First-principles data

When Al2Se3 (α) is measured, the band gap is 3.1 eV. aluminum selenide (Al2Se3) [No. 9] was studied in HSEsol, where its calculated band gap equals 2.87 eV.

potassium thallium selenide (K2Tl8Se5) [No. 1] was studied in HSE06, where its calculated band gap equals 0.78 eV.

Within r²SCAN+rVV10, silver vanadium chloride (AgVCl6) [No. 70] is found to have a calculated band gap of 0.61 eV.

NaLa(O2)2 [No. 122] was studied in HSE06, where its calculated band gap equals 5.42 eV.

Cr2PaWO8 [P2] was studied in HSE06, where its calculated band gap equals 1.19 eV.

Within HSE06, ordered Rb0.4K1.6O [No. 87] is found to have a calculated band gap of 3.03 eV.

Within r2SCAN, PdTeSe [P3m1] is found to have a calculated band gap of 0.00 eV.

zinc beryllium nitride (ZnBe2N2) [No. 115] was studied in r²SCANh, where its calculated band gap equals 4.21 eV.

K2W3Mo3Se6 [P-6] was studied in HSE06, where its calculated band gap equals 0.61 eV.

copper manganese fluoride (CuMnF5) [No. 15] was studied in r2SCAN, where its calculated band gap equals 0.33 eV.

Li2Mn2(PO4)3 [No. 14] was studied in r²SCAN+U, where its calculated band gap equals 1.45 eV.

Within PBE, the Hf-Ir-Zn compound Hf2Ir2Zn [No. 127] is found to have a calculated band gap of 0.00 eV.

As measured, Li2BaGeS4 (I-42m) has a band gap of 3.66 eV (powder). Within DD-r²SCANH with spin-orbit coupling, Li2BaGeS4 [No. 121] is found to have a calculated band gap of 4.00 eV.

rubidium platinum arsenide (RbPtAs) [No. 14] (NM calculation) was studied in r2SCAN, where its calculated band gap equals 0.00 eV.

potassium iron telluride (KFe2Te3) [No. 11] was studied in HSE06, where its calculated band gap equals 1.42 eV.

Within r2SCAN, palladium indium antimonide (Pd4InSb12) [No. 204] is found to have a calculated band gap of 0.00 eV.

silver platinum fluoride (AgPtF6) [No. 2] was studied in HSE06, where its calculated band gap equals 1.67 eV.

Within HSE06, Li4NCl [No. 166] is found to have a calculated band gap of 2.82 eV.

BaCd(CO3)2 [P63/m] was studied in r2SCAN, where its calculated band gap equals 4.04 eV.

CsMgH3 [R-3m] was studied in HSE06, where its calculated band gap equals 3.45 eV.

Within r²SCANh, Zn2AlSbN4 [No. 82] is found to have a calculated band gap of 2.29 eV.

potassium copper telluride (KCu3Te2) [No. 12] was studied in HSE06, where its calculated band gap equals 1.16 eV.

As measured, LiGaSe2 (Pna21) has a band gap of 3.65 eV (single crystal, 298 K). lithium gallium selenide (LiGaSe2) [No. 92] was studied in HSE06, where its calculated band gap equals 3.11 eV.

neptunium cobalt boride (NpCoB4) [No. 55] (NM calculation) was studied in r2SCAN, where its calculated band gap equals 0.00 eV.